First-principles data

With HSE06 hybrid DFT, we obtain for the (11-20) rhombohedral Cd₅SSe₃Te surface (R3m) (6.5 Å film) a calculated smallest direct gap of 2.301 eV.
Calculations on monoclinic GeSSe (P2₁/c) with rev-vdW-DF2 yield a calculated smallest direct gap of 1.651 eV.
Calculations on the (11-20) surface of Nb3VN4 (P3m1) (6.2 Å film) with r2SCAN meta-GGA (remark: doubtful: the gap is so narrow that the bands may be crossed or inverted) yield a calculated smallest direct gap of 0.274 eV.
With rVV10, we obtain for monoclinic Hf₂PtSe₃Te₃ (Cm) a calculated smallest direct gap of 0.345 eV.
With DFT (PBEsol), we obtain for a (100) film of NiSiSe (about 8 Å thick) (remark: doubtful: the gap is so narrow that the bands may be crossed or inverted) a calculated smallest direct gap of 0.181 eV.
With r2SCAN meta-GGA, we obtain for the (100) tetragonal SSe₂Te₂Zn₅ surface (I-4m2) (8.2 Å film) a calculated smallest direct gap of 1.999 eV.
Calculations on BeCd2SeTe2 (I-4m2) with r2SCAN+D3(BJ) yield a calculated smallest direct gap of 1.421 eV.
Calculations on a (001) slab of O₂Ti (about 7 Å thick) with HSE06 hybrid DFT yield a calculated smallest direct gap of 3.195 eV.
Calculations on monoclinic AlGa₂P₃ (Cc) with HSE06 hybrid DFT yield a calculated smallest direct gap of 2.696 eV.
Calculations on the (100) tetragonal Ag₂GeHgTe₄ surface (I-42m) (6.3 Å film) with HSE12s yield a calculated smallest direct gap of 1.563 eV.
With MS0, we obtain for orthorhombic CdSb₂Sr₂ (Cmc2₁) a calculated smallest direct gap of 0.900 eV.
With r2SCAN meta-GGA, we obtain for orthorhombic AlIn₂NP₂ (Imm2) a calculated smallest direct gap of 0.365 eV.
Calculations on the (11-20) surface of ZnMoN2 (P63mc) (4.3 Å film) with HSE06 hybrid DFT yield a calculated smallest direct gap of 0.939 eV.
With HSE06 hybrid DFT, we obtain for the (11-20) rhombohedral LiLuTe₂ surface (R-3m) (6.3 Å film) a calculated smallest direct gap of 1.502 eV.
Calculations on the (010) monoclinic Hg₃Se₂Te₃Zn₂ surface (Cm) (4.3 Å film) with HSEsol yield a calculated smallest direct gap of 2.362 eV.
Calculations on the (001) surface of AgSbS2 (P2/c) (5.4 Å film) with SCAN yield a calculated smallest direct gap of 1.169 eV. In the lab, bulk AgSbS2 (miargyrite, monoclinic, Cc) shows a band gap of 1.72 eV (powder, diffuse reflectance spectroscopy).